DFT results

C4H5BrN2O [P-1], at 4 GPa by r2SCAN+D3(BJ) => V/N 9.0 Å^3/atom [experiment: C4H5BrN2O (P-1) at ambient pressure: volume 11.53 Å³/atom (293 K, diffraction)]
C5H3IN2O2 [P1], at 4 GPa by HSE06+D3 => V/N 10.8 Å^3/atom
Al5AsP2Sb2 [R3m], R3m order with 43% unlike pairs by r²SCAN => V/N 24.4 Å^3/atom
AgF6Rb [R-3] by PET-MAD-S 1.6+D3(BJ) (machine-learned potential) => V/N 15.1 Å^3/atom
BaSr3Hf4O12 [Amm2] by MACE-MPA-0 (machine-learned potential) => V/N 14.2 Å^3/atom
CSc2 [P-3m1], -1.5% biaxial strain in the (0001) plane by CHGNet 0.3.0 (machine-learned potential) => V/N 17.7 Å^3/atom
B6CrTa4V [P2/m] by GGA-PBEsol => V/N 11.0 Å^3/atom
S2Se2Te2Zr3 [P1], P1 order with 40% unlike pairs by r2SCAN+D3(BJ) => V/N 27.0 Å^3/atom
AgCuGaInSe4 [I-4] by PET-OMat-S (machine-learned potential) => V/N 25.6 Å^3/atom
Bi2Cs3Rb3 [P3m1] by HSE => V/N 55.6 Å^3/atom
Au4Mg3Zr2 [P-3m1] by PET-MAD-S 1.6 (machine-learned potential) => V/N 19.3 Å^3/atom
Co2Fe3IrRh2 [Fmmm] by GGA-PBEsol => V/N 12.0 Å^3/atom
HgSSi [P3m1] by r2SCAN+rVV10 => V/N 23.2 Å^3/atom
pavonite (AgBi3S5), +3% biaxial strain in the (100) plane by GGA-PBEsol => V/N 24.5 Å^3/atom [experiment: unstrained AgBi3S5 (C2/m): volume 24.56 Å³/atom (293 K, diffraction)]
Al3Co2PdZr3 [P-62m] by r2SCAN-L => V/N 16.3 Å^3/atom
AlCoCu3Ti3 [C222] by GGA-PBEsol => V/N 13.4 Å^3/atom
L12 FePd3 [Pm-3m], spins alternating (111) planes by MS1 => V/N 14.2 Å^3/atom
Nb3Ta3W2 [Imm2], at 8 GPa by PET-OMat-S (machine-learned potential) => V/N 17.0 Å^3/atom
Pd2Cu13 [P-1], -1.5% biaxial strain in the (001) plane by r²SCAN => V/N 11.8 Å^3/atom
SrC4O4 [I41/amd] by HSE => V/N 15.2 Å^3/atom
Al5As3InP3 [P3m1], -1.5% uniaxial strain along [11-20] by r²SCAN => V/N 22.3 Å^3/atom
R-phase NiTi [P-3], +2% biaxial strain in the (0001) plane by PET-OMAD-S (machine-learned potential) => V/N 13.2 Å^3/atom [experiment: unstrained NiTi (P-3): volume 13.66 Å³/atom (diffraction)]
CsGe2PdRb [P-6m2] by DFT-LDA => V/N 40.5 Å^3/atom
perfluoronaphthalene (C10F8), +2.4% uniaxial strain along [010] by rVV10 => V/N 12.0 Å^3/atom [experiment: unstrained C10F8 (P21/c): volume 11.76 Å³/atom (100 K, diffraction)]
TaVNi4 [Pmmn] by DFT-LDA => V/N 11.6 Å^3/atom
Bi2Mg4O [I4/mmm] by GGA-PBEsol => V/N 20.2 Å^3/atom
Se2Zr [R-3m] by HSE06+D3 => V/N 26.7 Å^3/atom
Ag2Au3LiMg [C2] by N12 => V/N 18.3 Å^3/atom
N5Nb4Ti [C2/m], at 6 GPa by PET-OMat-S (machine-learned potential) => V/N 10.6 Å^3/atom
HfO4Si [I41/amd], +0.5% biaxial strain in the (001) plane by GGA-PBEsol => V/N 10.8 Å^3/atom [experiment: unstrained HfO4Si (I41/amd): volume 10.73 Å³/atom (diffraction)]
BaSrZr2O6 [Pmm2] by GGA-PBEsol => V/N 14.4 Å^3/atom
TaPt5 [P4/mmm] by SevenNet-l3i5 (machine-learned potential) => V/N 16.2 Å^3/atom